amorphous SiO2 with 1.4 × 10¹⁴ free OH groups/cm², etch step (*O)3Si(OH) + HCl(g) → (*O)3SiCl + H2O(g) (HCl replacing OH), Si site with initial Si-O bond lengths of 1.62, 1.64, 1.64 and 1.66 Å, cleavage of the 1.62 Å bond, 1.45 nm² surface cell / transition-state theory on r2SCAN+rVV10 (remark: this method missed its lab check on barriers; one patch of a glass that a learned potential made; one site of one small amorphous model; other bonds change too; the surface is metastable, as it has a lower form) / log10 of the rate of passage through the TS in s⁻¹ per free site from the gas-phase reactant at 1 Torr and 25 °C -12.1 / log10 of the rate of passage through the TS in s⁻¹ per free site from the gas-phase reactant at 1 Torr and 250 °C -6.1 / log10 of the rate of passage through the TS in s⁻¹ per free site from the gas-phase reactant at 1 Torr and 600 °C -2.8 / log10 of the rate constant in s⁻¹ for reaction from the adsorbed state at 25 °C -8.0 / log10 of the rate constant in s⁻¹ for reaction from the adsorbed state at 250 °C 0.4 / log10 of the rate constant in s⁻¹ for reaction from the adsorbed state at 600 °C 4.9
gaseous GeBr2, name: dibromogermylene / r2SCAN-D4//ωB97X-D3(BJ) (remark: not checked against measurements) / adiabatic ionization energy (AIE) 9.50 eV / electron affinity at the fixed neutral geometry 1.43 eV / electron affinity E(optimized neutral) − E(optimized anion) 1.69 eV / anion VDE 1.85 eV
otherwise clean GaN(10-10) surface, reaction NH2* → NH* + H* (decomposition of an adsorbed fragment; the group's H moves to a surface N atom that is three or more bonds from its site, and its N atom bonds to a surface Ga atom that is two bonds from its site) at two bonded surface atoms (Ga-NH2 and N-H), 1.32 nm² surface cell / r2SCAN+rVV10 (remark: not checked against measurements) / reaction energy (negative = exothermic) 0.31 eV
C54 titanium disilicide / rev-vdW-DF2 / ΔEf -0.5 eV/atom [experiment: formation enthalpy -170.9 kJ/mol (powder, high-temperature calorimetry)]